[DFT (PBE)] LuGdIn2 in Fm-3m: Fermi-surface average of v_F = 4.217 10⁵ m/s, G_H = 20.76 GPa, E_VRH = 55.26 GPa, stiffness matrix element C11 = 62.48 GPa, stiffness matrix element C12 = 50.36 GPa, stiffness matrix element C44 = 44.22 GPa
[DFT (PBE)] RuCo2Cu in Cm: Fermi-surface average of v_F = 2.497 10⁵ m/s, spin polarization near the Fermi level = -34.52 %, maximum site-projected spin moment = 1.781 Bohr magnetons
[r2SCAN meta-GGA] hcp nickel in P6_3/mmc (remark: doubtful): Fermi-surface average of v_F = 2.593 10⁵ m/s
[optB86b-vdW] ordered Si0.5Ge0.5 in P6_3/mmc: Fermi-surface average of v_F = 11.66 10⁵ m/s
[r2SCAN meta-GGA] titanium nitride (TiN) in P6_3/mmc (remark: doubtful): Fermi-surface average of v_F = 3.788 10⁵ m/s
[DFT (PBEsol)] ordered Ta0.5Nb0.5C in P4/mmm, on the lattice of TaNbN2: Fermi-surface average of v_F = 8.910 10⁵ m/s
[DFT (PBEsol)] NbN in P63/mmc, on the lattice of HfN (remark: doubtful): Fermi-surface average of v_F = 4.963 10⁵ m/s
[PW91] L12 Pd3Au in Pm-3m, +2% biaxial strain in the (110) plane (remark: doubtful): Fermi-surface average of v_F = 2.470 10⁵ m/s
[DFT-LDA] Cu2AlSn in P-6m2: Fermi-surface average of v_F = 10.87 10⁵ m/s
[DFT (PBE)] ordered Sn0.5Ge0.5 in P6_3/mmc: Fermi-surface average of v_F = 9.221 10⁵ m/s, ΔE (vs. Cm phase) = 124.9 meV per atom
[DFT (PBE)] MnTe in P63/mmc, +3% biaxial strain in the (11-20) plane, other dimensions held: Fermi-surface average of v_F = 3.150 10⁵ m/s, maximum site-projected spin moment = 3.949 Bohr magnetons; vs experiment: MnTe (P63/mmc): ordered moment = 4.62 μB (for Mn, at 2 K, by neutron diffraction, on a single crystal)
[DFT (PBEsol)] Cu3Au-type PtCu3 (remark: doubtful): Fermi-surface average of v_F = 5.065 10⁵ m/s